{"formula": "Ge₃Si", "sg": "P-4m2, #115", "case": "uniaxially strained by +3% along [001]", "xc": "DFT-PBEsol", "c44 [GPa]": 61.68, "ΔE vs. the undeformed cell [meV atom⁻¹]": 6.223, "σ (uniaxial, tension positive) [GPa]": 3.097, "polycrystalline Poisson's ratio ν (Hill average)": 0.201, "longitudinal sound velocity vl (polycrystalline) [km/s]": 5.520, "S-wave velocity of the polycrystalline material [km/s]": 3.378}
{"formula": "InF3", "sg": "R-3c", "xc": "PET-OMAD-S (machine-learned potential)", "c44 [GPa]": 33.84, "polycrystalline Poisson's ratio ν (Hill average)": 0.095, "longitudinal sound velocity vl (polycrystalline) [km/s]": 3.116, "S-wave velocity of the polycrystalline material [km/s]": 2.084, "elastic Debye temperature θD [K]": 273.0}
{"formula": "PdAgSnSb", "sg": "P3m1", "xc": "PET-MAD-S 1.6 (machine-learned potential)", "c44 [GPa]": 18.03, "polycrystalline Poisson's ratio ν (Hill average)": 0.415, "longitudinal sound velocity vl (polycrystalline) [km/s]": 3.223, "S-wave velocity of the polycrystalline material [km/s]": 1.226, "elastic Debye temperature θD [K]": 147.4}
{"formula": "CaAl2Se4", "sg": "I-4", "xc": "PET-OMAD-S+D3(BJ) (machine-learned potential)", "c44 [GPa]": 16.81, "polycrystalline Poisson's ratio ν (Hill average)": 0.280, "longitudinal sound velocity vl (polycrystalline) [km/s]": 3.845, "S-wave velocity of the polycrystalline material [km/s]": 2.126, "elastic Debye temperature θD [K]": 245.6}
{"formula": "MgCdTe₂", "sg": "R3m, #160", "xc": "PET-OMAD-S (machine-learned potential)", "c44 [GPa]": 9.38, "polycrystalline Poisson's ratio ν (Hill average)": 0.367, "longitudinal sound velocity vl (polycrystalline) [km/s]": 3.312, "S-wave velocity of the polycrystalline material [km/s]": 1.519, "elastic Debye temperature θD [K]": 157.7}
{"formula": "Ta₂VWC₂", "sg": "P3m1, #156", "xc": "MACE-MPA-0 (machine-learned potential)", "c44 [GPa]": 101.0, "polycrystalline Poisson's ratio ν (Hill average)": 0.308, "longitudinal sound velocity vl (polycrystalline) [km/s]": 5.821, "S-wave velocity of the polycrystalline material [km/s]": 3.067, "elastic Debye temperature θD [K]": 435.5}
{"formula": "ScYAlN₃", "sg": "P3m1, #156", "xc": "MACE-MPA-0 (machine-learned potential)", "c44 [GPa]": 111.6, "polycrystalline Poisson's ratio ν (Hill average)": 0.252, "longitudinal sound velocity vl (polycrystalline) [km/s]": 8.172, "S-wave velocity of the polycrystalline material [km/s]": 4.706, "elastic Debye temperature θD [K]": 688.2}
{"formula": "Al₃NP₂", "sg": "P3m1, #156", "xc": "DFT-PBEsol", "c44 [GPa]": 41.91, "polycrystalline Poisson's ratio ν (Hill average)": 0.299, "Vickers hardness HV from an empirical formula [GPa]": 7.164, "longitudinal sound velocity vl (polycrystalline) [km/s]": 8.014, "S-wave velocity of the polycrystalline material [km/s]": 4.289, "elastic Debye temperature θD [K]": 556.4}
{"formula": "HgZnSeTe", "sg": "R3m, #160", "xc": "DFT-PBEsol", "c44 [GPa]": 16.11, "polycrystalline Poisson's ratio ν (Hill average)": 0.343, "longitudinal sound velocity vl (polycrystalline) [km/s]": 3.204, "S-wave velocity of the polycrystalline material [km/s]": 1.566, "elastic Debye temperature θD [K]": 171.8}
{"formula": "CaCN₂", "sg": "R-3m, #166", "xc": "PET-OMat-S (machine-learned potential)", "c44 [GPa]": 10.82, "polycrystalline Poisson's ratio ν (Hill average)": 0.348}
{"formula": "AuAgLi2", "sg": "Fm-3m", "xc": "vdW-DF-cx", "c44 [GPa]": 42.07, "polycrystalline Poisson's ratio ν (Hill average)": 0.324}
{"formula": "Ti₂CuAl", "sg": "I4/mmm, #139", "xc": "EAM (force field)", "c44 [GPa]": 56.14, "polycrystalline Poisson's ratio ν (Hill average)": 0.350, "longitudinal sound velocity vl (polycrystalline) [km/s]": 5.525, "S-wave velocity of the polycrystalline material [km/s]": 2.653, "elastic Debye temperature θD [K]": 351.8}
{"formula": "NbIr3", "sg": "Pm-3m", "xc": "DFT-r2SCAN", "c44 [GPa]": 264.2, "free-carrier plasma energy averaged over all directions [eV]": 5.522, "(ρλ)_avg over directions [10⁻¹⁶ Ω m²]": 12.79, "polycrystalline Poisson's ratio ν (Hill average)": 0.234, "longitudinal sound velocity vl (polycrystalline) [km/s]": 5.801, "S-wave velocity of the polycrystalline material [km/s]": 3.421}
{"formula": "AgCu2Sn", "sg": "P-6m2", "xc": "PET-OMat-S (machine-learned potential)", "c44 [GPa]": 26.50, "polycrystalline Poisson's ratio ν (Hill average)": 0.420}
{"formula": "HfVWC2", "sg": "R3m", "xc": "MACE-MPA-0 (machine-learned potential)", "c44 [GPa]": 81.58, "polycrystalline Poisson's ratio ν (Hill average)": 0.333, "longitudinal sound velocity vl (polycrystalline) [km/s]": 5.691, "S-wave velocity of the polycrystalline material [km/s]": 2.850, "elastic Debye temperature θD [K]": 415.3}
{"formula": "SiSn", "sg": "P-6m2, #187", "case": "+0.75% equibiaxial strain in (0001)", "xc": "DFT-PBEsol", "c44 [GPa]": 27.77, "ΔE vs. the undeformed cell [meV atom⁻¹]": 1.279, "mean in-plane stress (negative in compression) [GPa]": 1.051, "polycrystalline Poisson's ratio ν (Hill average)": 0.248, "longitudinal sound velocity vl (polycrystalline) [km/s]": 4.841, "S-wave velocity of the polycrystalline material [km/s]": 2.804}
{"formula": "InN", "case": "+1.2% equibiaxial strain in (0001)", "xc": "DFT-PBEsol", "c44 [GPa]": 50.27, "ΔE vs. the undeformed cell [meV atom⁻¹]": 3.128, "mean in-plane stress (negative in compression) [GPa]": 2.921, "polycrystalline Poisson's ratio ν (Hill average)": 0.312, "longitudinal sound velocity vl (polycrystalline) [km/s]": 5.396, "S-wave velocity of the polycrystalline material [km/s]": 2.818, "observed": "InN (P63mc): C44 55 GPa (film, grazing-incidence inelastic x-ray scattering)"}
{"formula": "graphite (C)", "sg": "P6₃/mmc, #194", "case": "+0.5% equibiaxial strain in (0001)", "xc": "rev-vdW-DF2", "c44 [GPa]": 8.05, "ΔE vs. the undeformed cell [meV atom⁻¹]": 1.501, "mean in-plane stress (negative in compression) [GPa]": 6.096, "polycrystalline Poisson's ratio ν (Hill average)": 0.193, "observed": "unstrained C (graphite, P63/mmc): C44 4.5 GPa (single crystal, 293 K), Poisson's ratio 0.31 (polycrystal, 298 K, isotropic graphite, extrapolated to zero porosity)"}
{"formula": "rock-salt AgCl", "sg": "Fm-3m, #225", "xc": "DFT-PBEsol", "c44 [GPa]": 4.64, "polycrystalline Poisson's ratio ν (Hill average)": 0.434, "longitudinal sound velocity vl (polycrystalline) [km/s]": 3.381, "S-wave velocity of the polycrystalline material [km/s]": 1.153, "elastic Debye temperature θD [K]": 143.2, "observed": "C44 6.18 GPa (single crystal, 300 K), Poisson's ratio 0.413 (rock salt, 300 K, Hill average of single-crystal constants, ultrasonic pulse), longitudinal speed of sound 3.114 km/s (rock salt, 295 K, Hill average of single-crystal elastic constants, ultrasonic pulse), transverse speed of sound 1.194 km/s (rock salt, 293 K, Hill average of single-crystal constants, ultrasonic pulse), Debye temperature 180 K (calorimetric, Debye fit near T = 0.3 theta)"}
{"formula": "Ru", "case": "at 9 gigapascals", "xc": "PET-OMAD-S (machine-learned potential)", "c44 [GPa]": 190.6, "polycrystalline Poisson's ratio ν (Hill average)": 0.256, "longitudinal sound velocity vl (polycrystalline) [km/s]": 7.052, "S-wave velocity of the polycrystalline material [km/s]": 4.037, "elastic Debye temperature θD [K]": 568.4, "observed": "Ru (P63/mmc) at ambient pressure: C44 181 GPa, transverse speed of sound 3.93 km/s (single crystal, 295 K); Ru (hcp, P63/mmc) at ambient pressure: Poisson's ratio 0.25, longitudinal speed of sound 6534 m/s; Ru (hexagonal, P63/mmc) at ambient pressure: Debye temperature 600 K"}
{"formula": "Ru₃Mo", "sg": "Pm-3m, #221", "xc": "CHGNet 0.3.0 (machine-learned potential)", "c44 [GPa]": 66.59, "polycrystalline Poisson's ratio ν (Hill average)": 0.438, "longitudinal sound velocity vl (polycrystalline) [km/s]": 5.229, "S-wave velocity of the polycrystalline material [km/s]": 1.741, "elastic Debye temperature θD [K]": 242.5}
{"formula": "akimotoite (MgSiO₃)", "xc": "DFT-PBEsol", "c44 [GPa]": 102.7, "highest phonon frequency at q = 0 for the cell used in the calculation [cm^-1]": 776.0, "polycrystalline Poisson's ratio ν (Hill average)": 0.242, "longitudinal sound velocity vl (polycrystalline) [km/s]": 9.901, "S-wave velocity of the polycrystalline material [km/s]": 5.773, "elastic Debye temperature θD [K]": 922.2, "observed": "C44 104 GPa (single crystal, Brillouin spectroscopy at room conditions), Poisson's ratio 0.24 (akimotoite), longitudinal speed of sound 10.01 km/s (Brillouin scattering), transverse speed of sound 5.84 km/s (Brillouin scattering), Debye temperature 943 K (ilmenite, from elastic constants, from room-temperature mean sound velocity)"}
{"formula": "CdZnO₂", "sg": "P3m1, #156", "xc": "DFT-PBEsol", "c44 [GPa]": 18.04, "polycrystalline Poisson's ratio ν (Hill average)": 0.403, "longitudinal sound velocity vl (polycrystalline) [km/s]": 4.876, "S-wave velocity of the polycrystalline material [km/s]": 1.970, "elastic Debye temperature θD [K]": 275.9}
{"formula": "CuAu-type LiBi", "xc": "PET-OMAD-S (machine-learned potential)", "c44 [GPa]": 9.68, "polycrystalline Poisson's ratio ν (Hill average)": 0.325, "longitudinal sound velocity vl (polycrystalline) [km/s]": 2.731, "S-wave velocity of the polycrystalline material [km/s]": 1.392, "elastic Debye temperature θD [K]": 163.1, "observed": "Debye temperature 133 K (calorimetric, T^3 term of low-temperature heat capacity in 1 kOe)"}